Simulation summary

1. wurtzite BP, +1% (0001) biaxial strain, out-of-plane dimension fixed: RPBE calculated minimum direct band gap 2.687 eV; vs observed: BP (F-43m): smallest direct gap = 4.25 eV (film, photo- and electroreflectance)
2. MoNbSe$_3$Te [P3m1], +1.6% (0001) biaxial strain, out-of-plane dimension fixed: PBE+D3(BJ) density of states within about 0.2 eV of the Fermi energy 0.598 states/eV per atom, strain-induced change in total energy 5.413 meV per atom, avg. in-plane stress (+ = tension) 2.787 GPa
3. LiNiSn$_2$ [P-3m1]: MACE-MPA-0 (machine-learned potential) (remark: without LO-TO splitting) highest phonon wavenumber at q = 0 (without LO–TO splitting) 334 cm⁻¹
4. InO$_3$P [R3m], uniaxial strain ∥ [11-20]: +1.5%, transverse dimensions constant: rev-vdW-DF2 strain-induced change in total energy 0.848 meV per atom, axial stress under uniaxial loading (tensile positive) 2.002 GPa
5. TiWC [P3m1]: PBE density of states within about 0.2 eV of the Fermi energy 0.326 states/eV per atom, Fermi-surface average of v$_F$ 2.209 10⁵ m/s
6. NiCo2Sn2 [P3m1]: LAK (remark: doubtful: it includes the strain energy of another functional's geometry) heat of formation 0.39 eV per atom
7. BrNTa [P3m1], under 4.5 GPa: PBE+D3(BJ) mean atomic volume 16.1 A^3/atom
8. Al$_3$As$_2$Ga$_3$N$_4$ [Pmm2], -1% uniaxial strain parallel to [010]: PBEsol calculated bandgap 0.00 eV
9. delafossite CuInO2 [R-3m], +2% biaxial strain in the (0001) plane, other dimensions held: revPBE strain-induced change in total energy 7.482 meV per atom, avg. in-plane stress (+ = tension) 3.808 GPa
10. Mg3B2O6 [Pnnm]: SCAN calculated minimum direct band gap 6.449 eV
11. Ge$_2$NbTi [Pmmm]: PBEsol density 7.426 g/cc, mean NN distance 2.621 Å, a-axis lattice constant 3.616 Å, b-axis lattice constant 3.795 Å, unit-cell parameter c 4.660 Å, avg. NN distance at the Nb site (12 neighbors) 2.859 Å
12. stishovite (O$_2$Si): LDA a-axis lattice constant 4.158 Å, unit-cell parameter c 2.663 Å, density 4.334 g/cc, mean NN distance 1.755 Å; vs observed: a = 4.179, c = 2.665 Å (powder), density = 4.3 g/cm³ (stishovite, approximate)
13. GeSi4C5 [I-4]: PBE+D3(BJ) calculated bandgap 1.47 eV
14. CoCuGeSi [Pmc2$_1$]: AM05 mean atomic volume 12.8 A^3/atom
15. ζ-Nb$_2$O$_5$: r2SCAN (remark: doubtful: it includes the strain energy of another functional's geometry) heat of formation -2.95 eV per atom; vs observed: Nb2O5 (phase not stated): formation enthalpy = -1903.3 kJ/mol, or -2.8181 eV/atom
16. Zn2SnGeO6 [R3]: GLLB-SC m$_e$* 0.26 m0